Calculated properties

* InGa3Te4 (P3m1), neutral Ga vacancy (site 2 of 3), 32-atom cell: PBE+D3(BJ) (remark: doubtful) total spin moment ms of the cell 0.189 Bohr magnetons, largest on-site spin moment 0.018 Bohr magnetons
* HfZrNbN₃ (Imm2, No. 44): DFT-PBEsol density of states within about 0.2 eV of the Fermi energy 0.318 states/eV per atom
* cubic cadmium telluride: RPBE longitudinal acoustic velocity (polycrystalline average) 2.836 km/s, vt (polycrystal) 1.483 km/s, Debye characteristic temperature from elastic data 146.8 K; vs experiment: longitudinal speed of sound = 3.4 km/s (zincblende, 300 K), transverse speed of sound = 1.7 km/s (zincblende, 300 K), Debye temperature = 161 K (calorimetric, low-temperature heat capacity)
* LiCaSb (P4/nmm), neutral Li vacancy, under +1% of biaxial strain in the (001) plane (on the ordered crystal's own axes), 24-atom cell, from the pure elements: DFT-PBE (remark: doubtful: it includes the strain energy of another functional's geometry) E_f 1.44 eV
* CdHgTe₂(11-20) (P3m1, No. 156), 4.6 Å film: DFT (LDA) conduction band minimum below the vacuum level 3.80 eV
* Zr2TiN3 (P-3m1), (10-10) surface, 10.9 Å film: MACE-MPA-0 (machine-learned potential) specific surface energy 2.44 J/m^2
* RbAlHf2S4O2 (Cmmm): HSE06@PBE calculated electronic band gap 1.53 eV
* SrBiS₂F (P4/nmm, No. 129), nanosheet, 1 layer: r²SCAN+D3(BJ) average nearest-neighbor distance 2.548 Å, separation of the outermost nuclei along the surface normal 10.76 Å, cell parameter a 4.020 Å
* In₂Ga₂SSe₃ (P3m1, No. 156), V_Ga× (site 2 of 2), 32-atom cell: PBE+D3(BJ) average outward relaxation of the first-neighbor shell around the defect -0.575 Å, maximum atomic displacement in the host lattice 1.158 Å
* AlSe (C2/m): PBEsol+D3(BJ) calculated lowest direct bandgap 1.958 eV
* SrCaCd₄Sb₄(010) (C2/m, No. 12), 7.0 Å film: PET-MAD-S 1.6 (machine-learned potential) specific surface energy 0.59 J/m^2
* CdZnTe2 (P3m1), In substituting for Cd (site 2 of 3), 16.7% In: RPBE (remark: doubtful) total spin moment ms of the cell 0.261 Bohr magnetons, largest on-site spin moment 0.057 Bohr magnetons
* BaSn (Cmcm, No. 63): DFT-PBEsol volume 38.5 A^3/atom; vs experiment: volume = 38.53 Å³/atom (diffraction)
* Ba2SrSi6 (P-1), K substituting for Ba, 1 in 8: DFT-PBEsol cell parameter a 4.008 Å, b lattice parameter 5.182 Å, cell length c 10.56 Å, average distance from the dopant site to its 18 nearest neighbors 3.653 Å, volumetric strain based on volume per atom 0.128 %
* Ca3Ag3As2P (P-62m): DFT-PBE Γ-point frequency of the computational cell's topmost phonon branch 231.1 cm-1
* Nb₂Br₇Cl (Cm, No. 8): HSE06+D3(BJ)-ATM (remark: doubtful: it includes the strain energy of another functional's geometry) enthalpy of mixing ΔH_mix from the C2/m end members NbCl₄ and NbBr₄ 7.596 meV/atom
* niobium nitride, (10-10) thin film, about 8 Å thick, with Zr for the outermost Nb: DFT-PBE work function φ 3.57 eV
* ZrBeSi (Cmcm, No. 63), Be_Si×, under +0.75% of biaxial strain in the (10-10) plane (on the ordered crystal's own axes), 24-atom cell: DFT-PBEsol average outward relaxation of the first-neighbor shell around the defect -0.069 Å, maximum atomic displacement in the host lattice 0.072 Å
* demicheleite-(I) (bismuth sulfoiodide), (010) surface plane, 8.3 Å film: DFT (r2SCAN) average nearest-neighbor distance 2.682 Å, extent of the slab's atomic coordinates along the surface normal 6.853 Å, shortest interatomic distance 2.524 Å
* Na₂Li₂Ba₃SrH₁₂ (P-4m2, No. 115), Pb_Li, 1 in 4: DFT (r2SCAN) (remark: doubtful: the moment doesn't fit the electron count, so bands are partly filled on this k-mesh) total spin moment ms of the cell 0.870 Bohr magnetons, largest on-site spin moment 0.174 Bohr magnetons
* cubic yttrium oxide (Ia-3, No. 206), V_Y× (site 2 of 2), 40-atom cell: DFT-PBE calculated largest eigenvalue gap in the neighborhood of the Fermi level 4.244 eV, calculated HOMO-LUMO energy gap ΔEHL 0.000 eV; vs experiment: undoped Y2O3 (cubic, Ia-3): band gap = 5.6 eV
* As4S3Se3, neutral Se vacancy (site 3 of 3) in a sheet, 30-atom cell: hybrid DFT (HSE06) (remark: doubtful) conduction band minimum below the vacuum level 3.99 eV
* 2H-gallium arsenide(10-10), 3.5 Å film: DFT-PBEsol calculated electronic band gap 1.73 eV; vs experiment: bulk GaAs (phase not stated): band gap = 1.42 eV (crystalline material)
* rock-salt potassium fluoride(001), 8.1 Å film: PBE+D3 ionisation energy 5.91 eV; vs experiment: KF (Fm-3m): ionisation energy = 10.44 eV (photoelectric threshold)
* HfTiGe₂Si₂ (F222, No. 22): DFT-PBEsol density of states within about 0.2 eV of the Fermi energy 0.360 states/eV per atom
* wurtzite aluminum phosphide(10-10), 13.4 Å film: r²SCAN+D3(BJ) conduction band minimum below the vacuum level 3.82 eV
* Nb2As3P (Cm), (010) surface, 6.7 Å film: optB86b-vdW work function φ 4.72 eV
* SnGeSeTe (R3m, No. 160): DFT-PBE ΔHf -0.25 eV per atom
* CaPb (P4/mmm, No. 123): DFT-PBEsol density 7.152 g cm⁻³, average nearest-neighbor distance 3.383 Å, average distance between Ca and its 12 nearest neighbours 3.446 Å, average distance between Pb and its 12 nearest neighbours 3.446 Å
* ilmenite-type NaNbO3 (R-3), (10-11) surface, 4.4 Å film: MACE-MPA-0 (machine-learned potential) specific surface energy 0.61 J/m^2
* HfTi₂N₃(001) (Immm, No. 71), 4.6 Å film: DFT-PBE average nearest-neighbor distance 2.126 Å, extent of the slab's atomic coordinates along the surface normal 3.102 Å, shortest interatomic distance 2.063 Å
* Mg₅AlIn (C2/m, No. 12): DFT (r2SCAN) (remark: doubtful: it includes the strain energy of another functional's geometry) enthalpy of mixing ΔH_mix from the C2/m end members Mg₅In₂ and Mg₅Al₂ -2.068 meV/atom